- CdS [P63mc]: PET-MAD-S 1.6 (machine-learned potential) cell volume per atom 25 Å³ per atom [experimental value: CdS (F-43m): volume = 24.81 Å³/atom (diffraction)]
- Ru5Si3 [Pbam], -0.8% biaxial strain in the (001) plane: PET-OMat-S (machine-learned potential) cell volume per atom 13 Å³ per atom
- Cd3B2Ge3C2 [P-6m2], at 3 GPa: r²SCAN cell volume per atom 15 Å³ per atom
- β-Sb2Te3: DFT-LDA cell volume per atom 31 Å³ per atom [experimental value: Sb2Te3 (R-3m): volume = 31.97 Å³/atom (302 K, diffraction)]
- rock-salt PbSe, -1% uniaxial strain along [111]: GFN1-xTB (tight binding) cell volume per atom 26 Å³ per atom [experimental value: unstrained PbSe (Fm-3m): volume = 28.71 Å³/atom (diffraction)]
- CdSeO4 [F-43m], at 1.5 GPa: r2SCAN+rVV10 cell volume per atom 27 Å³ per atom
- ZnK3H5 [I4/mcm], -0.75% biaxial strain in the (001) plane: GGA-PBEsol cell volume per atom 16 Å³ per atom [experimental value: unstrained ZnK3H5 (I4/mcm): volume = 17.83 Å³/atom (diffraction)]
- Ag2O3 [Pn-3m]: DFT-LDA cell volume per atom 12 Å³ per atom [experimental value: Ag2O3 (Fdd2): volume = 12.36 Å³/atom (diffraction)]
- SnHf2GeO8 [P2/m]: SevenNet-0 (machine-learned potential) cell volume per atom 12 Å³ per atom
- ordered Sc0.5Ga0.5N [R-3m]: DFT-LDA cell volume per atom 10 Å³ per atom
- CuPt-ordered GaP0.5As0.5: SevenNet-0+D3(BJ) (machine-learned potential) cell volume per atom 21 Å³ per atom
- CeO2 [P4_2/mnm]: GGA-PBEsol cell volume per atom 16 Å³ per atom [experimental value: CeO2 (Fm-3m): volume = 13.19 Å³/atom (295 K, diffraction)]
- SbTiO3 [P4mm]: rev-vdW-DF2 (remark: not the ground state) cell volume per atom 13 Å³ per atom
- Cu6TaTi [Pmm2]: PET-OMAD-S (machine-learned potential) cell volume per atom 13 Å³ per atom
- Ga5In2N7 [I-4m2], -1.6% biaxial strain in the (001) plane: GGA-PBEsol cell volume per atom 12 Å³ per atom
- MoTi2ZrN4 [R3m]: PET-MAD-S 1.6 (machine-learned potential) cell volume per atom 10 Å³ per atom